DFT results

Task: estimate the DFT (LDA) result for Ti2CoSi (F-43m) (+1% biaxial strain in the (001) plane).
Answer: largest spin moment on one atom 1.230 μB, energy relative to the unstrained cell 2.020 meV/atom and mean in-plane stress, positive in tension 2.518 GPa

Q: What does PBE0 give for CdMnS2 (Cm)?
A: The largest spin moment on one atom is 4.453 μB.

Task: estimate the DFT (LDA) result for Mn₂SiO₄ (Fd3̄m, cubic) (constrained to the Co₂SiO₄ lattice).
Answer: largest spin moment on one atom 3.900 μB
In the lab, unstrained Mn2SiO4 (tephroite, Pnma) shows an ordered moment of 2.56 μB (single crystal, for Mn, 20 K, M1 site, antiferromagnetic component, in applied magnetic field, polarized neutron diffraction).

Q: What does WC give for La2CoCuSb4 (P-4m2) (-0.75% biaxial strain in the (001) plane) (remark: doubtful)?
A: The largest spin moment on one atom is 0.907 μB.

Q: What does PBE+U give for FeNaO₂ (C2/m, monoclinic) (+1% biaxial strain parallel to (001))?
A: The largest spin moment on one atom is 4.182 μB.
Experimentally, unstrained FeNaO2 (β, Pna21) has an ordered moment of 4.2 μB (for Fe, 290 K).

Task: estimate the SCAN result for Sc₂BiTiO₆ (R32, rhombohedral) (constrained to the TiYSc₂O₆ lattice).
Answer: largest spin moment on one atom 0.457 μB

Q: What does DFT-HSE06 give for WCuO₄ (P1̄, triclinic)?
A: The largest spin moment on one atom is 0.759 μB.
When it is measured, the ordered moment is 0.67 μB (triclinic cuproscheelite, for Cu).

Task: estimate the DFT-r2SCAN result for CoAgCsF₄ (P2₁/c, monoclinic).
Answer: largest spin moment on one atom 2.700 μB

Q: What does DFT-r2SCAN give for Ba2H6CoO6 (P21/c) (+1.2% biaxial strain in the (010) plane)?
A: The largest spin moment on one atom is 2.532 μB.

Q: What does DFT-PBE give for W10RuNi4 (P42/mnm)?
A: The largest spin moment on one atom is 0.000 μB.

Task: estimate the r2SCAN+D3(BJ)-ATM result for GaTiLa₂O₆ (P4/mmm, tetragonal) (under 5 GPa).
Answer: largest spin moment on one atom 0.385 μB

Q: What does DFT-r2SCAN give for Co₃Mg₂O₅ (Imm2, orthorhombic)?
A: The largest spin moment on one atom is 2.727 μB.